DFT results

compound & symmetry & theory & atomic volume [Å³ per atom] & lab value \\
\hline
monoclinic InGa2P2Sb & Cm, monoclinic & HSE06 & 24.7 & - \\
cubic strontium gallium oxide SrGa2O4 & Fd-3m, cubic & r²SCANh & 12.4 & SrGa2O4 (P21/c): volume 14.42 Å³/atom (diffraction) \\
orthorhombic La-Pt-Pd compound La2PtPd2 & Immm, orthorhombic & PBEsol & 22.1 & - \\
tetragonal CaZn3Ta4N4O8 & P-42m, tetragonal & HSE06 & 11.5 & - \\
monoclinic ordered LaRuIrAs0.5P1.5 & C2, monoclinic & HSE06 & 18.0 & - \\
BaLa2SnO6 & P21/c & r2SCAN & 16.3 & - \\
Sr2CuPd & Cm & PBEsol & 30.9 & - \\
tetragonal Ba-Pt-In compound BaPtIn3 & P4/nmm, tetragonal & PBEsol & 26.3 & - \\
monoclinic Zn2ZrTi2SnO10 & Cm, monoclinic & r2SCAN & 12.4 & - \\
tetragonal cadmium oxide CdO & I4/m, tetragonal & PBEsol+D3(BJ) & 19.0 & CdO (Fm-3m): volume 12.95 Å³/atom (diffraction) \\
rhombohedral Zr-Ta-Co-Ni compound ZrTaCoNi3 & R3m, rhombohedral & PET-OMat-S (machine-learned potential) & 13.4 & - \\
tetragonal Ba-In-Ga compound BaIn6Ga2 & P4/mmm, tetragonal & MS-B86bl & 26.4 & - \\